DFT results

2H-SiC [P63mc] by GFN1-xTB (tight binding) → theoretical E_gap 2.68 eV [measured: band gap 3.2 eV (2H)]
VKRb₂F₆ [Fm3̄m], -1.2% uniaxial strain parallel to [111] by PET-OMat-S (machine-learned potential) → cell volume per atom 18.5 A^3/atom [measured: unstrained VKRb2F6 (Fm-3m): volume 17.36 Å³/atom (diffraction)]
WTa₂Ge₆ [C222], -1.5% uniaxial strain parallel to [100] by MACE-MPA-0 (machine-learned potential) → strain energy per atom 3.238 meV/atom, uniaxial normal stress (compression negative) -4.413 GPa
InSb [P4/mmm], lattice parameters set to BiSb values by DFT-PBEsol (remark: without LO-TO splitting) → highest-frequency Γ mode without LO–TO splitting 98 1/cm [measured: unstrained InSb (zincblende, F-43m): highest zone-centre phonon 179.6 cm⁻¹ (300 K, polarized micro-Raman)]